At the GGA-PBE level, Al substituting for Cd in CdZnNbVO7 [P1] (1 in 4) shows a length of lattice vector a of 5.289 angstrom, a unit-cell edge length b of 5.449 angstrom, a c-axis length of 5.784 angstrom, an average nearest-neighbor distance at the 6-coordinate dopant site of 2.072 angstrom and a volume change per atom of -3.288 %.
According to GGA-PBEsol, lithium nitride hydride (Li₄NH) [#88] has a length of lattice vector a of 4.811 angstrom, a c-axis length of 9.819 angstrom, a ρ of 1.250 g/cm³, a nearest-neighbor distance averaged over all atoms of 1.925 angstrom and a N–neighbour distance averaged over the 8 closest atoms of 2.034 angstrom. When it is measured, a = 4.877, c = 9.877 Å (293 K, diffraction).
At the GGA-PBE level, In2AlAs3 [P3m1] shows a length of lattice vector a of 4.265 angstrom and a c-axis length of 10.46 angstrom.
At the LDA level, oxygen at the nitrogen position (site 4 of 4) in Si₂GeN₄ [#11] (1 out of 16) shows a length of lattice vector a of 7.780 angstrom, a unit-cell edge length b of 2.947 angstrom, a c-axis length of 7.899 angstrom, an average nearest-neighbor distance at the 3-coordinate dopant site of 1.884 angstrom and a volume change per atom of 1.726 %.
According to GGA-PBE, MgZnSSe [Pmm2] has a length of lattice vector a of 4.020 angstrom, a unit-cell edge length b of 4.056 angstrom and a c-axis length of 5.729 angstrom.
According to GGA-PBE, Se substituting for P in zinc-blende AlP [F-43m] (1 in 16) has a length of lattice vector a of 5.512 angstrom, an average nearest-neighbor distance at the 4-coordinate dopant site of 2.558 angstrom and a volume change per atom of 0.386 %.
At the GGA-PBE level, Sn substituting for Ga in AlGa2As3 [Imm2] (1 in 10) shows a length of lattice vector a of 4.101 angstrom, a unit-cell edge length b of 12.27 angstrom, a c-axis length of 5.785 angstrom, an average nearest-neighbor distance at the 4-coordinate dopant site of 2.676 angstrom and a volume change per atom of 2.688 %.
At the r²SCAN level, Ti substituting for W in WMo3N4 [P-3m1] (1 in 4) shows a length of lattice vector a of 2.848 angstrom, a c-axis length of 11.42 angstrom, an average nearest-neighbor distance at the 6-coordinate dopant site of 2.198 angstrom and a volume change per atom of -0.356 %.
At the GGA-PBEsol level, niobium carbide (NbC) [#71] shows a length of lattice vector a of 3.147 angstrom, a unit-cell edge length b of 3.144 angstrom, a c-axis length of 4.447 angstrom, a ρ of 7.918 g/cm³, a nearest-neighbor distance averaged over all atoms of 2.224 angstrom and a Nb–neighbour distance averaged over the 6 closest atoms of 2.224 angstrom. Measurements on NbC (face-centred cubic, Fm-3m) find a density of 7.82 g/cm³.
According to GGA-PBE, NaGeSiN3 [Cm] has a length of lattice vector a of 5.693 angstrom, a unit-cell edge length b of 9.741 angstrom, a c-axis length of 5.052 angstrom, a ρ of 3.929 g/cm³, a nearest-neighbor distance averaged over all atoms of 1.866 angstrom and a lattice angle β of the conventional cell of 90.18 °.
According to GGA-PBE, cadmium at the aluminum position in Ti₂GaAl [#47] (dopant: Cd, 25%) has a length of lattice vector a of 2.836 angstrom, a unit-cell edge length b of 4.059 angstrom, a c-axis length of 5.664 angstrom, an average nearest-neighbor distance at the 12-coordinate dopant site of 2.885 angstrom and a volume change per atom of 1.780 %.
According to r²SCAN, Zr substituting for Ti in TiTaSi4 [C2] (1 in 5) has a length of lattice vector a of 3.551 angstrom, a unit-cell edge length b of 13.90 angstrom, a c-axis length of 3.584 angstrom, an average nearest-neighbor distance at the 10-coordinate dopant site of 2.724 angstrom and a volume change per atom of 1.929 %.
At the GGA-PBEsol level, Si₂CGe [#8] shows a length of lattice vector a of 11.40 angstrom, a unit-cell edge length b of 3.402 angstrom, a c-axis length of 6.181 angstrom, a ρ of 3.956 g/cm³, a nearest-neighbor distance averaged over all atoms of 2.023 angstrom and a lattice angle β of the conventional cell of 99.58 °.
According to GGA-PBE, Cu₂NiSn [#63] has a length of lattice vector a of 5.376 angstrom, a unit-cell edge length b of 9.623 angstrom, a c-axis length of 4.327 angstrom, a ρ of 9.036 g/cm³, a nearest-neighbor distance averaged over all atoms of 2.588 angstrom and a separation of the closest pair of atoms of 2.531 angstrom.
According to GGA-PBE, Ru₂PSb [#31] has a length of lattice vector a of 3.141 angstrom, a unit-cell edge length b of 6.466 angstrom, a c-axis length of 6.268 angstrom, a ρ of 9.257 g/cm³, a nearest-neighbor distance averaged over all atoms of 2.489 angstrom and a separation of the closest pair of atoms of 2.399 angstrom.
At the GGA-PBEsol level, lead at the bismuth position in tetragonal scheelite bismuth vanadate [#88] (1 out of 4) shows a length of lattice vector a of 5.111 angstrom, a c-axis length of 11.57 angstrom, an average nearest-neighbor distance at the 8-coordinate dopant site of 2.466 angstrom and a volume change per atom of -0.030 %.
According to GGA-PBEsol, Fe₂Co₃Ag₃ [#99] has a length of lattice vector a of 3.819 angstrom and a c-axis length of 7.184 angstrom.
According to GGA-PBE, Fe substituting for Mg in MgInAlO4 [R3m] (1 in 4) has a length of lattice vector a of 3.317 angstrom, a c-axis length of 25.53 angstrom, an average nearest-neighbor distance at the 4-coordinate dopant site of 2.002 angstrom and a volume change per atom of 0.596 %.
According to GGA-PBEsol, manganese at the rhenium position in Re₂Al [#139] (1 out of 18) has a length of lattice vector a of 2.962 angstrom, a c-axis length of 9.556 angstrom, an average nearest-neighbor distance at the 14-coordinate dopant site of 2.781 angstrom and a volume change per atom of -0.904 %.
According to GGA-PBEsol, Mg₂SSe [#115] has a length of lattice vector a of 4.098 angstrom, a c-axis length of 5.783 angstrom, a ρ of 2.730 g/cm³, a nearest-neighbor distance averaged over all atoms of 2.486 angstrom and a S–neighbour distance averaged over the 4 closest atoms of 2.464 angstrom.
According to GGA-PBE, F substituting for O (next to 1 Ga and 3 Zn) in InGaZnO4 [R3m] (25% F) has a length of lattice vector a of 3.349 angstrom and an average nearest-neighbor distance at the 4-coordinate dopant site of 2.383 angstrom.
According to GGA-PBE, Nb₆PbSn [#200] has a length of lattice vector a of 5.342 angstrom.
At the GGA-PBE level, aluminum at the cadmium position in CdZnSSe [#25] (1 out of 8) shows a length of lattice vector a of 4.086 angstrom, a unit-cell edge length b of 4.118 angstrom, a c-axis length of 5.839 angstrom, an average nearest-neighbor distance at the 4-coordinate dopant site of 2.389 angstrom and a volume change per atom of -0.077 %.
At the GGA-PBE level, CrTiN₂ [#123] shows a length of lattice vector a of 2.976 angstrom and a c-axis length of 4.181 angstrom.
According to GGA-PBE, carbon at the nitrogen position (next to 6 Ti) in Ti₃Cr₂N₅ [#166] (dopant: C, 20%) (remark: not the ground state) has a length of lattice vector a of 3.006 angstrom, a c-axis length of 36.16 angstrom, an average nearest-neighbor distance at the 6-coordinate dopant site of 2.127 angstrom and a volume change per atom of 1.352 %.
At the r²SCAN level, Sc₃InN₄ [#47] shows a length of lattice vector a of 3.219 angstrom, a unit-cell edge length b of 4.560 angstrom and a c-axis length of 12.85 angstrom.
At the GGA-PBEsol level, Li₂ScAg₂ [#12] shows a length of lattice vector a of 8.974 angstrom, a unit-cell edge length b of 4.096 angstrom and a c-axis length of 6.228 angstrom.
According to GGA-PBEsol, Cd2PCl [R3m] has a length of lattice vector a of 4.283 angstrom and a c-axis length of 20.58 angstrom.
According to GGA-PBE, NiCu₄ [#12] has a length of lattice vector a of 8.449 angstrom, a unit-cell edge length b of 2.551 angstrom, a c-axis length of 6.246 angstrom, a ρ of 8.874 g/cm³, a nearest-neighbor distance averaged over all atoms of 2.529 angstrom and a lattice angle β of the conventional cell of 119.5 °.
According to GGA-PBE, copper at the nickel position in Fe₆PtNi [#225] (1 out of 4) has a length of lattice vector a of 7.350 angstrom, an average nearest-neighbor distance at the 12-coordinate dopant site of 2.610 angstrom and a volume change per atom of 0.193 %.
According to GGA-PBEsol, CsRbSnI6 [F-43m] has a length of lattice vector a of 11.50 angstrom.
According to GGA-PBEsol, tin at the bismuth position (6-fold site) in LaBi₂FeO₆ [#146] (1 out of 8) has a length of lattice vector a of 5.836 angstrom, a c-axis length of 14.81 angstrom, an average nearest-neighbor distance at the 6-coordinate dopant site of 2.113 angstrom and a volume change per atom of -0.867 %.